[r²SCAN] rhombohedral Mg2Zn3O5 in #166, Y-on-Mg substitution (Y_Mg), sublattice concentration 1/8: lattice parameter a = 3.057 Å, unit cell dimension c = 37.06 Å, mean distance between the dopant and its 6 nearest neighbours = 2.212 Å, ΔV_atom/V_atom = 4.719 %
[GGA-PBEsol] hexagonal Na2ZnTaO4 in #187, neutral Na-on-Zn antisite (Na_Zn), 32-atom cell, chemical potentials of the pure elements (remark: doubtful: it includes the strain energy of another functional's geometry): energy of formation = -1.54 eV
[revPBE] half-Heusler NbRuSb in F-43m, (110) surface, 10.9 Å film (remark: doubtful: it includes the strain energy of another functional's geometry): surface energy σ = 1.73 J m-2
[LDA] Sn2GeSiO8 in C2: computed widest gap in the density of states around EF = 2.510 eV, computed highest occupied to lowest unoccupied eigenvalue gap = 2.510 eV
[MACE-MPA-0 (machine-learned potential)] Co5Cu in P-62m: GH = 79.57 GPa, aggregate Young's modulus Y (VRH) = 207.9 GPa, elastic stiffness coefficient c11 = 297.0 GPa, elastic stiffness coefficient c12 = 144.8 GPa, elastic stiffness coefficient c13 = 94.96 GPa, elastic stiffness coefficient c33 = 346.6 GPa
[GGA-PBEsol] monoclinic HfZr2TiN4 in #10, S-on-N substitution (S_N) (next to 2 Hf, 1 Ti and 3 Zr), x_S = 12.5%: density of states within about 0.4 eV of the Fermi energy = 0.338 states/eV per atom
[r²SCAN+rVV10] monoclinic CoMoS2Se2 in #8, atomically thin sheet, 2-layer: work function = 4.97 eV
[GGA-PBEsol] orthorhombic InGaZnO4 in #74: computed widest gap in the density of states around EF = 1.643 eV, computed highest occupied to lowest unoccupied eigenvalue gap = 1.643 eV [experiment: InGaZnO4 (R-3m): band gap = 3.27 eV (powder, optical gap)]